CuFeO(PO4) [Pnma]
functional: HSE06
calculated band-gap energy: 3.66 eV

Nowotny–Juza LiMgAs
functional: the RPA on the volume (on r2SCAN's orbitals)
equilibrium volume V_0 within the random phase approximation (RPA): 19.61 Å³/atom

CaMgF₄ [Cmc2₁, orthorhombic]
functional: HSE06
calculated band-gap energy: 9.07 eV

Er2Cu(SO4)2(TeO3)2 [P-1]
functional: r2SCAN+U
average volume per atom: 13.1 Å³/atom
measured: volume 13.23 Å³/atom (298 K, diffraction)

Ba13Nb14O42 [P-1]
functional: HSE06
calculated band-gap energy: 0.00 eV

P₂Br₄ [P1̄, triclinic], (11̄0) surface
functional: r2SCAN+D4
surface energy γ: 0.10 J m⁻²

Ag₂SnF₇ [C2/c, monoclinic]
functional: the RPA on formation and cohesion (on r2SCAN's orbitals)
remark: from white Sn
compound formation energy from RPA total energies: -1.84 eV/atom

CuMn₂V₃(PO₄)₆ [P1, triclinic], (11̄1) surface
functional: r2SCAN
surface energy γ: 0.70 J m⁻²